Computed values

When C54 TiSi2 [Fddd] is calculated with PBEsol, the bulk modulus is 154 GPa. Experiment gives it a bulk modulus of 148.9 GPa (single crystal, Hill average of Nakamura's measured elastic constants).
When NaYO2 [R-3m] is calculated with r2SCAN, the atomic volume is 13.8 A^3/atom. Experiment gives NaYO2 (C2/c) a volume of 13.62 Å³/atom (diffraction).
When Fe17Gd2C3 [R-3m] is calculated with r2SCAN, the G is 82 GPa and the elastic modulus (E) is 208 GPa.
We ran r2SCAN on a (0 1 0) slab of MgAg2GeO4 [Pc] and found that its IP is 5.38 eV.
When a (1 1 0) slab of CrB-type PdZr is calculated with r2SCAN, the E_vac − EF is 4.24 eV.
When ScHf5N4 [C2/m] is calculated with r2SCAN, the bulk modulus is 202 GPa.
When Ge2ON2 [Cmc21] is calculated with r2SCAN+rVV10, the theoretical density is 4.62 g/cc and the E_coh per atom is 4.81 eV per atom.
We ran rev-vdW-DF2 on TiSe5 [Cmcm] and found that its net magnetic moment μ is 0.00 Bohr magnetons per atom.
When Mn3O4 [I4_1/amd] (u: Mn 0) is calculated with r2SCAN+U with 0 eV on Mn, the overpotential for the oxygen evolution reaction (OER) is 0.42 V, the free energy change from *OH to *O is 1.61 eV and the ΔG(*OH) is 0.84 eV.
We ran a fit to the RPA's screening (on r2SCAN's bands) on Ca2BaO3 [P-3m1] and found that its inverse screening length is 1.40 Å⁻¹.
When Al2InSb3 [Cc] is calculated with HSEsol, the formation energy from the elements is -0.24 eV per atom.
When TiZr3N4 [Cmmm] is calculated with r2SCAN, the G is 163 GPa and the elastic modulus (E) is 406 GPa.
When Al8Ni4Li [I4/mmm] is calculated with r2SCAN+rVV10, the net magnetic moment μ is 0.00 Bohr magnetons per atom.
We ran HSE06 on AlBaIO6 [P312] and found that its formation energy from the elements is -1.80 eV per atom.
When TlNbO4 [P2/c] is calculated with r2SCAN, the bulk modulus is 150 GPa.
When the (101) surface of Y3PtGe2 [Pnma] is calculated with the study of adsorption in HSE06 (starting from r2SCAN's structures), the HSE06 adsorption energy of O is -3.174 eV.
We ran r2SCAN on IrNiZr [Imma] and found that its weighted surface energy of the Wulff shape is 2.25 J m⁻², its percentage of total facet area from the dominant form in the equilibrium morphology is 17 %, its flatness of the equilibrium crystal habit is 1.01, its elongation of the Wulff polyhedron is 1.01, its sphericity (Wulff construction) is 0.98 and its 5 nm particle formation energy is -0.405 eV per atom.
When chalcopyrite AlLiTe2 is calculated with DD-RSH-CAM with spin-orbit coupling, the calculated Eg^dir − Eg (DD-RSH-CAM) is 0.00 eV.
We ran r2SCANh on ZnIn2GeN4 [I-42m] and found that its atomic volume is 13.3 A^3/atom.
We ran r2SCAN on a (1 0 1) slab of AlIrY [Pnma] and found that its surface energy σ is 1.39 J m⁻².
We ran r2SCAN+rVV10 on NiSc2Si [P2_1/m] and found that its formation energy from the elements is -0.71 eV per atom.
When a neutral Al vacancy in α-Al2O3 [R-3c] is calculated with r2SCAN, the net magnetic moment of the vacancy supercell relative to the pristine supercell is 3 μB.
When BiGdS3 [R3c] is calculated with r2SCAN, the formation energy from the elements is -1.36 eV per atom.
When CrGe2 [P6_222] (non-spin-polarized) is calculated with r2SCAN, the theoretical density is 8.02 g/cc and the E_coh per atom is 3.50 eV per atom.